Computed values

When trigonal Se is calculated with optB88-vdW, the lowest optical-branch frequency at the BZ center (negative for an imaginary mode) is 114.9 cm⁻¹. We ran PET-OMat-S (machine-learned potential) on a sheet of GeSe (+3% biaxial strain in its plane) and found that its lowest optical-branch frequency at the BZ center (negative for an imaginary mode) is 69.55 cm⁻¹. When ZrN (P63/mmc) (+1% uniaxial strain along [0001]) is calculated with r2SCAN, the lowest optical-branch frequency at the BZ center (negative for an imaginary mode) is 170.8 cm⁻¹. We ran LDA on ordered Si₀.₅Sn₀.₅ (Pmma, #51) (remark: doubtful: the k-mesh, or the interpolation on it, may be too coarse) and found that its lowest optical-branch frequency at the BZ center (negative for an imaginary mode) is -61.36 cm⁻¹. We ran PBEsol on K₂PtC₂ (P3̄m1, #164) ((112̄0) in-plane biaxial strain of +4.5%) and found that its lowest optical-branch frequency at the BZ center (negative for an imaginary mode) is 53.49 cm⁻¹. We ran PET-OMAD-S (machine-learned potential) on HfTaSi₄ (Amm2, #38) and found that its lowest optical-branch frequency at the BZ center (negative for an imaginary mode) is 97.87 cm⁻¹. When rock salt CdS ((001) in-plane biaxial strain of +4.5%) is calculated with PBEsol, the lowest optical-branch frequency at the BZ center (negative for an imaginary mode) is -32.74 cm⁻¹. When KAg₂I₃ (Cmcm, #63) is calculated with PBEsol, the lowest optical-branch frequency at the BZ center (negative for an imaginary mode) is 21.07 cm⁻¹. When InGaAsSb (P222₁, #17) is calculated with PBE, the lowest optical-branch frequency at the BZ center (negative for an imaginary mode) is 43.23 cm⁻¹. As measured, CeO2 (Fm-3m) has an electronic permittivity of 5.31 (fluorite). When fluorite CeO₂ is calculated with LDA, the lowest optical-branch frequency at the BZ center (negative for an imaginary mode) is 295.1 cm⁻¹ and the direction-averaged optical dielectric constant is 7.835. When zircon-type ScPO₄ (I4₁/amd, #141) ((001) in-plane biaxial strain of -1%) is calculated with PBE, the lowest optical-branch frequency at the BZ center (negative for an imaginary mode) is 123.2 cm⁻¹, the direction-averaged optical dielectric constant is 3.823, the directionally averaged long-wavelength refractive index is 1.955 and the extraordinary minus ordinary refractive index is 0.139. When AlBN2 (R3m) (+1% biaxial strain in the (0001) plane) is calculated with PET-MAD-S 1.6 (machine-learned potential), the lowest optical-branch frequency at the BZ center (negative for an imaginary mode) is 320.2 cm⁻¹. When ordered CdSe₀.₂₅Te₀.₇₅ (P3m1, #156) ((0001) in-plane biaxial strain of +2%) is calculated with bond-order (force field), the lowest optical-branch frequency at the BZ center (negative for an imaginary mode) is 34.36 cm⁻¹. We ran MACE-MPA-0 (machine-learned potential) on antiperovskite La₃AlN and found that its lowest optical-branch frequency at the BZ center (negative for an imaginary mode) is 44.31 cm⁻¹. When NaCu3Ru2S6 (C2/m) is calculated with PET-OMat-S (machine-learned potential), the lowest optical-branch frequency at the BZ center (negative for an imaginary mode) is -30.84 cm⁻¹. We ran LDA on ordered Ga₀.₅Al₀.₅P (P3m1, #156) (+3% strain along [0001], no Poisson relaxation) and found that its lowest optical-branch frequency at the BZ center (negative for an imaginary mode) is 93.80 cm⁻¹. When GaBPSb (R3m, #160) is calculated with r2SCAN, the lowest optical-branch frequency at the BZ center (negative for an imaginary mode) is 84.66 cm⁻¹. When PbSi₅C₆ (P3m1, #156) is calculated with GFN1-xTB (tight binding), the lowest optical-branch frequency at the BZ center (negative for an imaginary mode) is 72.33 cm⁻¹. When NiSi₂ (Fm3̄m, #225) (-2.25% strain along [110], no Poisson relaxation) is calculated with GFN1-xTB (tight binding), the lowest optical-branch frequency at the BZ center (negative for an imaginary mode) is 184.1 cm⁻¹. We ran CHGNet 0.3.0 (machine-learned potential) on SrBaHf2O6 (P4/mmm) (+1.6% biaxial strain in the (110) plane, other dimensions held) and found that its lowest optical-branch frequency at the BZ center (negative for an imaginary mode) is 30.99 cm⁻¹. We ran GFN1-xTB (tight binding) on PtS2 (P-3m1) (+2% uniaxial strain along [1-100]) and found that its lowest optical-branch frequency at the BZ center (negative for an imaginary mode) is 188.2 cm⁻¹. When B2 TiRu (Pm3̄m, #221) (+3% strain applied along the [001] axis) is calculated with SevenNet-l3i5 (machine-learned potential), the lowest optical-branch frequency at the BZ center (negative for an imaginary mode) is 140.7 cm⁻¹. We ran SevenNet-0 (machine-learned potential) on ordered Sn₀.₂₅Si₀.₇₅O₂ (C2, #5) and found that its lowest optical-branch frequency at the BZ center (negative for an imaginary mode) is 67.20 cm⁻¹. When L12 Au₃Cu (+1.5% equibiaxial strain in (001), other strain components zero) is calculated with EAM (force field), the lowest optical-branch frequency at the BZ center (negative for an imaginary mode) is 75.24 cm⁻¹. When In2S2Te (I4/mmm) is calculated with PBE+D3(BJ), the lowest optical-branch frequency at the BZ center (negative for an imaginary mode) is 46.01 cm⁻¹. We ran PBEsol on Ni2ZnGe (Fm-3m) (at 1.5 GPa) and found that its lowest optical-branch frequency at the BZ center (negative for an imaginary mode) is 153.7 cm⁻¹. When 2H-GaSb (-0.5% strain applied along the [112̄0] axis) is calculated with PW91, the lowest optical-branch frequency at the BZ center (negative for an imaginary mode) is 39.74 cm⁻¹. We ran PBE+D3(BJ) on ZnSnN₂ (R3̄m, #166) and found that its lowest optical-branch frequency at the BZ center (negative for an imaginary mode) is 97.03 cm⁻¹. As measured, unstrained LiIO3 (P63) has an electronic permittivity of 3.61 (in the basal plane, measured optical dielectric tensor). As measured, unstrained LiIO3 (hexagonal, P63) has a refractive index of 1.883 (at 633 nm). As measured, unstrained LiIO3 (α, P63) has a size of the birefringence of 0.15 (single crystal, approximate, no - ne). When alpha-LiIO₃ (+2% strain applied along the [0001] axis) is calculated with PBEsol, the lowest optical-branch frequency at the BZ center (negative for an imaginary mode) is 105.5 cm⁻¹, the direction-averaged optical dielectric constant is 3.995, the directionally averaged long-wavelength refractive index is 1.999 and the extraordinary minus ordinary refractive index is -0.126. When HfSiO4 (Cmmm) (+2.4% biaxial strain in the (100) plane) is calculated with PBE (remark: doubtful), the lowest optical-branch frequency at the BZ center (negative for an imaginary mode) is -59.67 cm⁻¹. When L11 NiCu (at a pressure of 3 GPa) is calculated with PBE, the lowest optical-branch frequency at the BZ center (negative for an imaginary mode) is 126.9 cm⁻¹. When TiNbGa2 (Pmmm) (-1.5% biaxial strain in the (001) plane) is calculated with SevenNet-l3i5 (machine-learned potential), the lowest optical-branch frequency at the BZ center (negative for an imaginary mode) is 70.33 cm⁻¹.